Calculated properties

With HSE06 hybrid DFT, we obtain for Mg$_{3}$CdSb$_{8}$ in C222 a theoretical energy gap of 1.26 eV.
With DD-RSH-CAM, we obtain for MgBe3O4 in P-43m a theoretical energy gap of 9.71 eV.
Calculations on Nb$_{3}$C$_{2}$N in P-3m1 with r2SCAN meta-GGA yield a theoretical energy gap of 0.00 eV.
With r2SCAN meta-GGA, we obtain for MgAlTi$_{6}$N$_{8}$ in Fm-3m a theoretical energy gap of 0.00 eV.
Calculations on K$_{2}$Cu$_{3}$S$_{2}$Br in R-3m with HSE06 hybrid DFT yield a theoretical energy gap of 2.58 eV.
Calculations on AuInSnTe$_{4}$ in I-4 with HSE06 hybrid DFT yield a theoretical energy gap of 0.87 eV.
Calculations on AcZrNbO$_{6}$ in P-31c with PBE0 yield a theoretical energy gap of 6.19 eV.
Calculations on NaBiW$_{2}$O$_{8}$ in P-1 with r2SCAN+rVV10 yield a theoretical energy gap of 3.75 eV. Measurements on NaBiW2O8 (alloy, I41/a) find a band gap of 3.6 eV (10 K, optical transmission).
With HSE06 hybrid DFT, we obtain for Hf$_{2}$GeO$_{6}$ in P4$_{2}$/mnm a theoretical energy gap of 4.32 eV.
Calculations on PbSnO$_{4}$ in P2$_{1}$2$_{1}$2 with HSE06 hybrid DFT yield a theoretical energy gap of 1.55 eV.
Calculations on Pb$_{3}$Bi$_{2}$Te$_{6}$ in R-3m with HSE06 hybrid DFT (remark: without spin-orbit coupling) yield a theoretical energy gap of 1.00 eV.
With HSE06+D3, we obtain for CuNb$_{2}$HS$_{4}$ in Pmma a theoretical energy gap of 0.99 eV.
Calculations on cubic HfO$_{2}$ in Fm-3m with G0W0 with spin-orbit coupling yield a theoretical energy gap of 5.82 eV. In experiments on HfO2 (phase not stated), the band gap is 5.55 eV.
Calculations on Ni$_{2}$P$_{2}$O$_{7}$ in Fdd2 with r2SCAN+U yield a theoretical energy gap of 3.89 eV.
Calculations on YScO$_{3}$ in P6$_{3}$cm with an optimally tuned hybrid with spin-orbit coupling yield a theoretical energy gap of 5.75 eV. In the lab, YScO3 (amorphous) shows a band gap of 6.0 eV (film).
With HSE06 hybrid DFT, we obtain for LiAl$_{3}$N$_{2}$O$_{2}$F$_{12}$ in R-3m a theoretical energy gap of 4.60 eV.
With HSE06 hybrid DFT, we obtain for CsInO$_{2}$ in I-42d a theoretical energy gap of 3.41 eV.
With HSE06 hybrid DFT, we obtain for BaPbHf2(BO3)4 in R32 a theoretical energy gap of 5.79 eV.
Calculations on AlHCl2 in Immm with HSE06 hybrid DFT yield a theoretical energy gap of 5.47 eV.
Calculations on Hg$_{6}$GeTe$_{4}$S$_{4}$ in F-43m with HSE06 hybrid DFT yield a theoretical energy gap of 0.43 eV.
With HSE06 hybrid DFT, we obtain for KInSe$_{2}$ in Pbca a theoretical energy gap of 2.47 eV. Experiment gives KInSe2 (C2/c) a band gap of 2.71 eV (film, UV/visible spectroscopy).
Calculations on Pt$_{2}$Se$_{3}$S in P-3m1 with HSE06+D3 yield a theoretical energy gap of 0.00 eV.
With HSE06 hybrid DFT, we obtain for GaAlTe$_{2}$ in P6$_{3}$mc a theoretical energy gap of 1.33 eV.
With r2SCAN+U, we obtain for MgMo2O5 in Cmcm a theoretical energy gap of 1.68 eV.
With r2SCANh, we obtain for CdGa$_{18}$P$_{18}$S in R3 a theoretical energy gap of 2.36 eV.
With r2SCAN meta-GGA, we obtain for Ga$_{3}$GeO$_{6}$ in Ia-3 a theoretical energy gap of 0.00 eV.
Calculations on CuTa$_{2}$O$_{6}$ in Pbcn with r2SCAN+U yield a theoretical energy gap of 2.48 eV. In the lab, CuTa2O6 (phase not stated) shows a band gap of 2.4 eV.
Calculations on Rb$_{3}$BSe$_{3}$ in P6$_{3}$/m with HSE06 hybrid DFT yield a theoretical energy gap of 2.74 eV.
With HSE06 hybrid DFT, we obtain for SrGa$_{2}$Si$_{4}$ in Cmc2$_{1}$ a theoretical energy gap of 0.00 eV.
With DD-r2SCANH with spin-orbit coupling, we obtain for MgMoO$_{4}$ in F-43m a theoretical energy gap of 9.20 eV. Experimentally, MgMoO4 (C2/m) has a band gap of 4.97 eV (single crystal, optical absorption edge).
With HSE06 hybrid DFT, we obtain for BeCN$_{2}$ in Cc a theoretical energy gap of 3.33 eV.
With HSE06 hybrid DFT, we obtain for CdZnTeSe in R3m a theoretical energy gap of 1.65 eV.